{"compound": "B2 YAg", "method": "LAK", "E_form [eV atom⁻¹]": -0.18, "expt.": "formation enthalpy -53.6 kJ/mol, or -0.278 eV/atom"}
{"compound": "BaMn2As2", "space_group": "I4/mmm, #139", "method": "LAK", "E_form [eV atom⁻¹]": -0.91}
{"compound": "Na2Ti2As2O", "space_group": "I4/mmm", "method": "BLYP", "E_form [eV atom⁻¹]": -1.30}
{"compound": "CeRh3", "space_group": "Pm-3m", "method": "HSEsol", "E_form [eV atom⁻¹]": -0.73}